[HSE06 hybrid DFT] LaCaNaF₆ (space group P3): calculated minimum direct band gap = 9.564 eV
[HSE06 hybrid DFT] chalcopyrite BeCN₂: calculated minimum direct band gap = 5.181 eV
[HSE06 hybrid DFT] Ga3AlAsSb3 (space group Pmm2): calculated minimum direct band gap = 0.948 eV
[DFT (PBEsol)] Bi₃AuO₆ (space group P2/m): calculated minimum direct band gap = 1.176 eV
[rSCAN] Zr2N2O (space group I4/mmm): calculated minimum direct band gap = 2.364 eV
[r2SCAN+D3(BJ)] HgSrBaAs₂ (space group Cmc2₁), same cell size and shape as BaSrHgP₂: calculated minimum direct band gap = 0.492 eV
[DD-RSH-CAM] PdZrBa₂O₆ (space group Fm3̄m): calculated minimum direct band gap = 3.612 eV
[HSE06 hybrid DFT] CuBC₄N₄ (space group P4̄3m): calculated minimum direct band gap = 5.008 eV
[r2SCAN meta-GGA] Pb₃S₂Se (space group C2/c), (001) biaxial strain, ε = -1.6%: calculated minimum direct band gap = 0.604 eV
[HSE06 hybrid DFT] GeAs₄STe₆ (space group P3̄m1): calculated minimum direct band gap = 0.588 eV
[M06-SX] AlB3P4 (space group Cm), +1.6% biaxial strain in the (010) plane: calculated minimum direct band gap = 1.462 eV
[HISS+SOC] PtTiS₃Se (space group P3m1), (0001) biaxial strain, ε = -0.8%: calculated minimum direct band gap = 1.119 eV
[GFN1-xTB (tight binding)] B7N4P3 (space group I-4m2), at 4.5 GPa: calculated minimum direct band gap = 2.761 eV
[r2SCANh] AlInCu₂OSe₃ (space group P1): calculated minimum direct band gap = 0.884 eV
[DFT-LDA] Ga3AlN4 (space group P-43m): calculated minimum direct band gap = 2.473 eV [experiment: Ga3AlN4 (alloy, P63mc): band gap = 3.95 eV (film, 106 nm, 300 K, spectroscopic ellipsometry)]
[PBE0] SnSi7 (space group P-4m2), +2.4% biaxial strain in the (001) plane: calculated minimum direct band gap = 1.488 eV
[ωB97X] Al₂GaN₃ (space group I4/mmm), (001) biaxial strain, ε = -0.8%: calculated minimum direct band gap = 10.15 eV [experiment: Al2GaN3 (alloy, P63mc): band gap = 4.87 eV (film, optical transmittance and reflectance)]
[HSE06 hybrid DFT] Cd₃LiCsO₄ (space group Cm): calculated minimum direct band gap = 2.257 eV
[GW (G0W0@r2SCAN)] PbZnF₆ (space group R3̄), uniaxial strain ∥ [11̄00]: +3%: calculated minimum direct band gap = 5.076 eV
[RS-DDH+SOC] Ba3Lu2S6 (space group I4/mmm): calculated minimum direct band gap = 2.844 eV
[HSE06+D3(BJ)] SbSeCl (space group P6₃mc): calculated minimum direct band gap = 1.362 eV
[GW (G0W0@r2SCAN)] chalcopyrite MgSiN₂: calculated minimum direct band gap = 5.400 eV [experiment: MgSiN2 (Pna21): smallest direct gap = 6.35 eV (film, optical transmittance)]
[HSE06 hybrid DFT] Cd₂K₂OSe₂ (space group C2/m), (010) biaxial strain, ε = +1.5%: calculated minimum direct band gap = 2.187 eV, strain energy E_s = 1.947 meV per atom, mean in-plane stress (negative in compression) = 0.789 GPa
[M06-2X] MgCdZn2O4 (space group I-4m2), +3% biaxial strain in the (001) plane: calculated minimum direct band gap = 7.051 eV
[HSE06+D3(BJ)] TiZrO₄Br₄ (space group C2): calculated minimum direct band gap = 3.299 eV, hole effective mass (harmonic mean over directions) = 1.255 m₀
[DFT-LDA] Te₄Sb₃AsCl₄ (space group Cm), (001) biaxial strain, ε = -3%: calculated minimum direct band gap = 0.852 eV
[DFT (PBEsol)] ScInAl2N4 (space group P2/m): calculated minimum direct band gap = 1.905 eV
[HSE06 hybrid DFT] ordered AlAs₀.₅Sb₀.₅ (space group P3m1): calculated minimum direct band gap = 0.969 eV
[GW (G0W0@r2SCAN)] rock-salt MgTe, under an applied pressure of 1 GPa: calculated minimum direct band gap = 3.511 eV [experiment: MgTe (F-43m) at ambient pressure: band gap = 3.5 eV (quoted in the Experimental column of Table 1)]
[HSE06 hybrid DFT] MgMoN2 (space group P63/mmc), +1% biaxial strain in the (0001) plane: calculated minimum direct band gap = 2.379 eV
[HSE06 hybrid DFT] Hf₂PbSrO₆ (space group Imm2), same cell size and shape as BaPbHf₂O₆: calculated minimum direct band gap = 5.152 eV
[HISS] SrSi2-type BaSi₂, (111) biaxial strain, ε = -2%: calculated minimum direct band gap = 0.485 eV, strain energy E_s = 9.735 meV per atom, mean in-plane stress (negative in compression) = -3.230 GPa [experiment: BaSi2 (Pnma): smallest direct gap = 1.39 eV (film, 500 nm, 295 K, direct absorption edge from photocurrent spectrum)]